monoclinic Y₃NTe₃(0 1 1) surface (space group #14)
functional: r2SCAN+rVV10
surface energy per unit area: 0.79 J m-2

delafossite CuScO₂ (space group #166), temperature: 300
functional: Boltzmann equation in r2SCAN+U
mean phonon Γ/ω at 300 K (r2SCAN+U BTE): 1.60 %
coherence fraction κ_C/κ_L at 300 K (r2SCAN+U, BTE): 0.60 %

rhombohedral TaBe₃(11-26) surface (space group #166)
functional: r²SCAN
surface energy per unit area: 3.05 J m-2

parawollastonite (CaSiO₃) (space group #14)
functional: r²SCAN
computed band gap: 5.61 eV

cubic Cu₂Ag₆Zn₃Si₂ (space group #217)
functional: r²SCAN
mean linear thermal expansion coefficient at 300 K within the full quasi-harmonic approximation (r2SCAN): 24.6 10⁻⁶/K
r²SCAN fraction of the positive part of CTE(300 K) compensated by modes with γ_i < 0: 0.00 %
abs(mean α_L − 21 × 10⁻⁶/K) at 300 K (r²SCAN): 0.3 10⁻⁶/K

BaSbO3 (space group Fm-3m)
functional: the Bethe-Salpeter equation (on r2SCAN's bands)
S_1 exciton binding energy (BSE): 0.209 eV
f_osc (first bright exciton, optimal polarization): 4.9 per nm³
total oscillator strength of the lowest bright exciton: 4.93 per nm³
energy of the first non-dark singlet exciton relative to the lowest singlet: 0.000 meV
energy difference ΔE between the lowest bright exciton and the lowest singlet state: 0.000 meV

monoclinic Cd₂Te₃I₂Br₂ (space group #11)
functional: r2SCAN+D4
theoretical density: 5.51 g/cm³
E_compound − E_competing phases: 42 meV per atom

monoclinic GePN₃ (space group #9), temperature: 300
functional: r²SCAN
largest principal value of the r2SCAN BTE lattice thermal conductivity tensor at 300 K: 59.81 W/m-K
average LTC at 300 K excluding isotope scattering, from r2SCAN Boltzmann transport calculations: 53.99 W/m-K
four-phonon contribution to the total scattering rate of heat-carrying phonons at 300 K (BTE, r2SCAN): 4.4 %
phonon mean free path at 50% cumulative lattice thermal conductivity at 300 K (BTE, r2SCAN): 364.7 nm
lattice thermal conductivity κ_a at 300 K from r2SCAN BTE calculations: 43.23 W/m-K
BTE-calculated b-direction phonon thermal conductivity κ_ph at 300 K in r2SCAN: 51.87 W/m-K

tetragonal Ta₃W₄GeSi₁₃(1 0 7) surface (space group #107)
functional: r2SCAN+rVV10
surface energy per unit area: 2.48 J m-2

orthorhombic La₃InPo₆ (space group #36), temperature: 300
functional: Boltzmann equation in PET-MAD, on a structure that the potential relaxed and DFT didn't
wave-like tunneling fraction of κ_L at 300 K from the Boltzmann transport equation with a machine learning potential: 10.48 %
Γ_4ph/Γ_total of heat-carrying modes (300 K, BTE, ML potential): 8.4 %
mean free path above which phonons carry half of the heat at 300 K (Boltzmann transport, machine-learned potential): 49.0 nm
aa component of the lattice thermal conductivity tensor at 300 K (phonon Boltzmann equation, ML interatomic potential): 0.95 W/m-K
MLIP-based phonon thermal conductivity in the b direction at 300 K from Boltzmann transport theory: 0.78 W/m-K
phonon thermal conductivity along the c axis at 300 K from the BTE with an ML potential: 0.86 W/m-K

tetragonal AgAlTe₂ (space group #115), carriers: holes
functional: PBEsol, with the gap widened to HSE06's
ε_∞ (scissor-corrected to the HSE06 gap): 7.5
static relative permittivity ε_r with the bandgap opened to match HSE06: 9.4

orthorhombic Rb₃Te (space group #62)
functional: r²SCAN
remark: the magnetic order is undecided
net magnetic moment μ: 0.18 Bohr magnetons per atom

trigonal CaWON₂ (space group #145)
functional: HSE06 with spin-orbit coupling
HSE06 band-gap energy (SOC included): 2.09 eV
valence-band-edge spin splitting calculated with HSE06: 0.000 meV
coefficient of the k-linear term in the valence-band-edge spin splitting calculated with HSE06: 0.06 eV Å
relative weight of the Rashba component in the HSE06 valence-band-edge spin texture: 3 %
HSE06 VB-edge uniaxial spin fraction: 50 %
overall proportion of VBM spin polarization along one axis from HSE06: 50 %

SrCa3Cl8 (space group Pm-3m), (210) surface
functional: r²SCAN
surface energy per unit area: 0.32 J m-2

tetragonal LuAg₄ (space group #87)
functional: r²SCAN
cell volume per atom: 18.6 Å3/atom
experiment: volume 18.50 Å³/atom (diffraction)

orthorhombic ThCoGe (space group #62)
functional: r²SCAN
rms group velocity of electrons at the Fermi energy: 2.90 10⁵ m/s

tetragonal KMn₂HTe₂ (space group #123)
functional: r2SCAN+rVV10
largest atomic magnetic moment: 3.79 Bohr magnetons
magnetization: 0.00 T
magnetic energy difference ΔE = E_other − E_FM (lowest-energy other order): -315 meV per magnetic atom

CsCl-type PdIn
functional: r²SCAN
cell volume per atom: 17.4 Å3/atom

tetragonal NdNbO₄ (space group #141)
functional: the free ion's multiplets
theoretical free-ion effective moment per f ion at 300 K: 3.7 Bohr magnetons

tetragonal Zr₂Nb₇Cd₉ (space group #123)
functional: r²SCAN
cell volume per atom: 20.4 Å3/atom

Ba4Au3Sn31 (space group R3m)
functional: r²SCAN
theoretical density: 5.87 g/cm³
cohesive energy (E_coh): 3.36 eV/atom
N(E_F): 0.231 per eV per atom

cubic Ra₈Sn₃Bi (space group #221)
functional: r²SCAN
formation energy from the elements: -0.66 eV/atom

orthorhombic NiGa₂ (space group #63)
functional: r²SCAN
theoretical density: 7.55 g/cm³
E_compound − E_competing phases: 128 meV per atom
cohesive energy (E_coh): 3.68 eV/atom
N(E_F): 0.35 per eV per atom

CaTiGeO5 (space group C2/c)
functional: the Bethe-Salpeter equation (on r2SCAN's bands)
S_1 exciton binding energy (BSE): 0.882 eV
E(first bright exciton) − E(S_1): 0.000 meV
energy of the first non-dark singlet exciton relative to the lowest singlet: 0.000 meV
total oscillator strength of the lowest bright exciton: 2.17 per nm³
f_osc (first bright exciton, optimal polarization): 6.5 per nm³
singlet–triplet exchange splitting of the lowest exciton: 198.2 meV

HgCdTeSe (space group R3m), temperature: 300, bands: hse06
functional: Boltzmann transport at a constant relaxation time (r2SCAN's bands fitted to HSE06's, with spin-orbit coupling)
Seebeck coefficient S at 300 K and zero doping: -67 uV/K

TlIn2S4 (space group Fd-3m)
functional: r²SCAN
G-modulus: 12 GPa
E: 32 GPa

triclinic Ag₂Cr₃Hf₄Si₃O₂₄ (space group #1)
functional: r²SCAN
bulk modulus B_0: 75 GPa

tetragonal ThB₄ (space group #127)
functional: r²SCAN
line resistivity at 8 nm linewidth and 300 K (square cross-section, r2SCAN): 14.8 uOhm cm

triclinic BaSrPbSi₃O₉ (space group #2)
functional: r²SCAN
theoretical density: 4.79 g/cm³
E_compound − E_competing phases: 21 meV per atom
cohesive energy (E_coh): 6.03 eV/atom

orthorhombic As₂S₃ (space group #62)
functional: r2SCAN+rVV10
net magnetic moment μ: 0.00 Bohr magnetons per atom

tetragonal Na₂CaAu₂ (space group #136)
functional: r²SCAN
theoretical density: 6.47 g/cm³
E_compound − E_competing phases: 46 meV per atom
cohesive energy (E_coh): 2.68 eV/atom
N(E_F): 0.28 per eV per atom

Ir2CoGa (space group Fm-3m)
functional: r²SCAN
formation energy from the elements: -0.19 eV/atom